DFT results

* orthorhombic Sc2InGaN4 (Cmmm): r2SCAN average volume per atom 11.3 Å³/atom
* rhombohedral Bi2Te3 (R-3m), +3% uniaxial strain along [11-20]: GFN1-xTB (tight binding) average volume per atom 30.3 Å³/atom [observed: unstrained Bi2Te3 (R-3m): volume = 33.95 Å³/atom (diffraction)]